Calculated properties

Within LDA, a 2D form of α-AgF$_2$ (1 layer) is found to have a work function of 7.44 eV.

Within PBE, a (010) film of HfTiSi2 (about 10 Å thick (on the ordered crystal's own axes), with Nb for the outermost Hf) is found to have a density of states within about 0.2 eV of the Fermi level of 0.685 states/eV per atom, a spin polarisation near the Fermi level of -5.55 % and a largest spin moment on one atom of 0.120 μB.

Within r2SCAN, a neutral Al antisite on the P site (next to 3 Ga and 1 P) in GaAlP$_2$ (space group R3m) (28-atom cell) is found to have a mean outward shift of the defect site's first shell of neighbours of 0.144 Å and a largest shift of a host atom of 0.160 Å.

Within PBEsol, TaVC$_2$(110) surface (space group P4/mmm) (6.5 Å film) is found to have a work function of 3.73 eV.

The (001) surface of InGaBi2 (space group P-4m2) (9.6 Å film) was studied in vdW-DF-cx (remark: doubtful), where its density of states within about 0.2 eV of the Fermi level equals 0.332 states/eV per atom.

HfTiS$_6$ (space group Pm) was studied in PBE+D3(BJ), where its volume equals 18.9 Å³/atom.

Within PBEsol, Ag$_2$Se(100) surface (space group P2$_1$2$_1$2$_1$) (6.7 Å film) is found to have an electron affinity of 4.71 eV.

Within PBE, a neutral missing Hf atom (6-fold site) in Hf$_3$Ge$_2$ (space group P4/mbm) (30-atom cell) is found to have a density of states within about 0.4 eV of the Fermi level of 0.665 states/eV per atom.

Within PBE+D3, a 2D form of CdCl$_2$ (space group P-4m2) (1 layer) is found to have an electron affinity of 4.20 eV.

Within SevenNet-0 (machine-learned potential), PdNiSi$_2$(010) surface (space group Pmn2$_1$) (5.4 Å film) is found to have a surface energy of 1.09 J/m2.

Within LDA, Cl incorporated on the S sublattice (next to 2 Nb and 1 Ti) in TiNbS$_4$ (space group Cmmm) (1 in 16) (remark: doubtful: it includes the strain energy of another functional's geometry) is found to have a substitution energy of -0.88 eV.

InGaSe$_2$ (space group P-3m1) was studied in rev-vdW-DF2 (remark: doubtful: the gap is so narrow that the bands may be inverted), where its hole mass (harmonic mean over directions) equals 0.105 m_e.

Within PBEsol, rocksalt ScSb(001) surface (14.7 Å film) (remark: doubtful: it includes the strain energy of another functional's geometry) is found to have a surface energy of 0.71 J/m2.

The (100) surface of Mn2InB2 (space group Cmmm) (7.2 Å film) was studied in PBEsol (remark: doubtful), where its surface energy equals 2.89 J/m2.

Nb$_2$W$_3$Mo$_2$(100) surface (space group C2/m) (4.9 Å film) was studied in PBEsol (remark: doubtful: it includes the strain energy of another functional's geometry), where its surface energy equals 3.38 J/m2.

BaSi(001) surface (space group Cmcm) (8.3 Å film) was studied in PBE, where its surface energy equals 0.54 J/m2.

HfN (space group P6$_3$/mmc) was studied in rVV10 (remark: doubtful: it includes the strain energy of another functional's geometry), where its energy of formation equals -1.75 eV/atom. Experiment gives HfN (Fm-3m) a formation enthalpy of -374 kJ/mol (298 K).

Within r2SCAN, SnGe(11-20) surface (space group P3m1) (6.5 Å film, hydrogen-capped) is found to have an ionization energy of 4.79 eV.

KAg$_3$Se$_2$ (space group C2/m) was studied in PBE+D3 (remark: doubtful: it includes the strain energy of another functional's geometry), where its energy of formation equals -0.41 eV/atom.

A 2D form of TaTe$_2$ (space group R-3m) (1 layer) was studied in PBE+D3(BJ), where its mean distance to the nearest neighbour equals 2.794 Å, its height between the outermost atoms equals 3.703 Å and its lattice constant a equals 3.625 Å.

ZrB$_{12}$(001) surface (space group Fm-3m) (7.4 Å film) was studied in PBE (remark: doubtful: it includes the strain energy of another functional's geometry), where its surface energy equals 3.83 J/m2.

Within r2SCAN, Na$_3$PN$_2$O$_6$ (space group Imm2) (remark: doubtful: it includes the strain energy of another functional's geometry) is found to have an energy of mixing from NaNO2 and NaPO2 in the Imm2 structure of 6.193 meV/atom.

Within PBE, a neutral Se vacancy in a sheet of Mo3Se2S4 (36-atom cell, from the pure elements) is found to have a defect formation energy of 2.39 eV.

A 2D form of PbCdTe$_2$ (space group R3m) (3 layers) was studied in PET-OMat-S+D3(BJ) (machine-learned potential), where its cleavage energy equals 0.33 J/m2.

A (001) film of MnSe2 (about 9 Å thick) was studied in PBEsol (remark: not the ground state), where its work function equals 4.76 eV.

Within r2SCAN, RhCo(10-11) surface (space group R-3m) (4.5 Å film) (remark: doubtful) is found to have a work function of 4.81 eV.

Within non-SCC DFTB (tight binding), low cristobalite (SiO$_2$) is found to have a volume of 13.5 Å³/atom. When it is measured, the volume is 14.35 Å³/atom (diffraction).

Within PBEsol, the (11-20) surface of WSiC2 (space group P3m1) (4.6 Å film) is found to have a mean distance to the nearest neighbour of 1.875 Å, a distance between the film's outermost nuclei of 3.308 Å and a shortest distance between two atoms of 1.780 Å.

AlTaO$_4$ (space group C2/m) was studied in LDA, where its computed smallest direct gap equals 4.360 eV.

A neutral Nb-on-La antisite in Ba2LaNbO6 (space group C2/m) (40-atom cell, from the pure elements) was studied in r2SCAN, where its defect formation energy equals 3.13 eV.

Within LDA, Pt2GeSi (space group P21/m) (remark: doubtful: it includes the strain energy of another functional's geometry) is found to have an energy of formation of -0.61 eV/atom.

Within LDA, a 2D form of 3R-GaSe (1 layer) (remark: doubtful: it includes the strain energy of another functional's geometry) is found to have an energy of formation of -0.50 eV/atom.